{"compound": "Hf2Zr2C2SeS", "space_group": "No. 187", "system": "superlattice with 1/1 periodicity", "method": "DFT-r2SCAN", "density of electronic states g(E) within roughly 0.4 eV on either side of the Fermi level [states/eV per atom]": 0.214}
{"compound": "Zr2Sn2S5Se2Te", "space_group": "P3m1", "system": "2 + 2 superlattice", "method": "r²SCAN+D3(BJ)", "enthalpy of formation [eV atom⁻¹]": -1.06}
{"compound": "KBrF", "space_group": "No. 139", "method": "G0W0+BSE", "binding energy Eb of the lowest-energy direct exciton [eV]": 2.517, "n_BSE(589 nm)": 1.633}
{"compound": "K2ScInO4", "space_group": "No. 187", "system": "superlattice with 2/2 periodicity", "method": "DD-RSH-CAM", "median optical transition energy E_med [eV]": 11.34}
{"compound": "CoAlSi", "space_group": "P4/nmm", "method": "DFT-r2SCAN", "remark": "doubtful: it includes the strain energy of another functional's geometry", "enthalpy of formation [eV atom⁻¹]": -0.39}
{"compound": "Sr2LiCuP2", "space_group": "No. 25", "system": "superlattice with 2/2 periodicity", "method": "DFT-r2SCAN", "G_VRH [GPa]": 39.74, "polycrystalline Young's modulus (Hill) [GPa]": 96.50, "Poisson's ratio (Hill)": 0.214, "isotropic aggregate VP [km s⁻¹]": 5.260, "transverse sound velocity vt of the polycrystalline aggregate [km s⁻¹]": 3.173, "Debye temperature from elastic constants [K]": 375.2}
{"compound": "RbHSO3", "space_group": "No. 2", "method": "MACE-MPA-0+D3(BJ) (machine-learned potential)", "enthalpy of formation [eV atom⁻¹]": -1.66}
{"compound": "V2Ni3Pd3", "space_group": "No. 59", "system": "superlattice with 2/2 periodicity", "method": "DFT-r2SCAN", "density of electronic states g(E) within roughly 0.4 eV on either side of the Fermi level [states/eV per atom]": 0.806}
{"compound": "Hf2TiN", "space_group": "No. 65", "method": "PET-OMAD-S (machine-learned potential)", "enthalpy of formation [eV atom⁻¹]": -0.89}
{"compound": "Ta4ReWMnCr", "space_group": "Pm", "system": "2 + 2 superlattice", "method": "DFT-HSE06", "enthalpy of formation [eV atom⁻¹]": 0.05}
{"compound": "Sr2Fe2BiAsN", "space_group": "No. 8", "system": "superlattice with 1/1 periodicity", "method": "DFT-r2SCAN", "remark": "not the ground state; doubtful", "enthalpy of formation [eV atom⁻¹]": -0.44}
{"compound": "chalcopyrite CuGaTe2", "space_group": "No. 122", "method": "PET-MAD-S 1.6 (machine-learned potential)", "average volume per atom [Å³ per atom]": 27.4}
{"compound": "PbSnSe2", "system": "freestanding sheet, parallel bilayer, Pb-on-Sn stacking", "method": "DFT-r2SCAN", "remark": "doubtful", "vacuum work function [eV]": 5.39}
{"compound": "CuF2", "space_group": "No. 136", "method": "DFT (LDA)", "remark": "doubtful: it includes the strain energy of another functional's geometry", "enthalpy of formation [eV atom⁻¹]": -1.58, "expt.": "CuF2 (P21/c): formation enthalpy -545.5 kJ/mol (single crystal, 298.15 K)"}
{"compound": "LiTlCl4", "space_group": "No. 12", "method": "vdW-DF3-opt1", "enthalpy of formation [eV atom⁻¹]": -1.24}
{"compound": "Mn3Fe3Co2", "space_group": "No. 11", "system": "superlattice with 2/2 periodicity", "method": "DFT-r2SCAN", "average volume per atom [Å³ per atom]": 10.0}
{"compound": "Cr4AsP", "space_group": "P4/nmm", "system": "2 + 2 superlattice", "method": "DFT-r2SCAN", "remark": "not the ground state; doubtful", "Debye temperature from elastic constants [K]": 425.4}
{"compound": "Sc2RuLi", "space_group": "No. 225", "method": "optB86b-vdW", "density of electronic states g(E) within roughly 0.4 eV on either side of the Fermi level [states/eV per atom]": 0.650}
{"compound": "CdHgAs2P2", "space_group": "No. 21", "system": "superlattice with 2/2 periodicity", "method": "DFT-r2SCAN", "enthalpy of formation [eV atom⁻¹]": -0.05}
{"compound": "Ba2Ga6SiGe", "space_group": "No. 38", "system": "superlattice with 1/1 periodicity", "method": "DFT-PBEsol", "remark": "doubtful", "density of electronic states g(E) within roughly 0.4 eV on either side of the Fermi level [states/eV per atom]": 0.271}
{"compound": "HfZrTi2Se2Te6", "space_group": "No. 6", "system": "superlattice with 2/2 periodicity", "method": "HSE06+D3(BJ)", "density of electronic states g(E) within roughly 0.4 eV on either side of the Fermi level [states/eV per atom]": 0.216}
{"compound": "L21 TiCo2Sn", "method": "DFT-r2SCAN", "average volume per atom [Å³ per atom]": 13.9, "expt.": "volume 14.02 Å³/atom (diffraction)"}
{"compound": "YLuGe2", "space_group": "Pbcm", "system": "2 + 2 superlattice", "method": "DFT-r2SCAN", "calculated band gap Eg [eV]": 0.00}
{"compound": "KCl", "method": "r²SCAN+D4", "average volume per atom [Å³ per atom]": 30.8, "expt.": "volume 31.08 Å³/atom (298 K, diffraction)"}
{"compound": "ScNiGa", "space_group": "Imma", "method": "DFT-r2SCAN", "density of electronic states g(E) within roughly 0.4 eV on either side of the Fermi level [states/eV per atom]": 0.634}
{"compound": "NbWGa", "space_group": "I4mm", "method": "DFT-r2SCAN", "density of electronic states g(E) within roughly 0.4 eV on either side of the Fermi level [states/eV per atom]": 0.400}
{"compound": "WIr2Pt2", "space_group": "No. 85", "system": "superlattice with 2/2 periodicity", "method": "PET-OMat-S (machine-learned potential)", "G_VRH [GPa]": 136.8, "polycrystalline Young's modulus (Hill) [GPa]": 354.1, "Poisson's ratio (Hill)": 0.294, "isotropic aggregate VP [km s⁻¹]": 4.729, "transverse sound velocity vt of the polycrystalline aggregate [km s⁻¹]": 2.555, "Debye temperature from elastic constants [K]": 342.8}
{"compound": "MgCdHg2Se4", "space_group": "No. 25", "method": "DFT-PBEsol", "remark": "doubtful: the gap is so narrow that the bands may be crossed or inverted", "calculated band gap Eg [eV]": 0.06}
{"compound": "Fe3AlSiGe", "space_group": "No. 123", "system": "superlattice with 1/1 periodicity", "method": "DFT-PBEsol", "average volume per atom [Å³ per atom]": 11.1}
{"compound": "Pd5Pt5Ru2", "space_group": "No. 51", "system": "superlattice with 2/2 periodicity", "method": "SevenNet-0 (machine-learned potential)", "average volume per atom [Å³ per atom]": 15.5}
{"compound": "TaVMo2Mn2Ge2", "space_group": "No. 115", "system": "superlattice with 2/2 periodicity", "method": "DFT-PBEsol", "volumetric mass density [g cm⁻³]": 10.21, "mean distance to the closest neighbouring atom [Å]": 2.606, "unit-cell parameter a [Å]": 4.279, "c [Å]": 12.06, "average distance d_avg from V to the 8 nearest atoms [Å]": 2.589, "average distance d_avg from Ta to the 8 nearest atoms [Å]": 2.646}
{"compound": "SrMg2As2", "space_group": "I4/mmm", "method": "r²SCAN+D3(BJ)", "calculated band gap Eg [eV]": 0.87}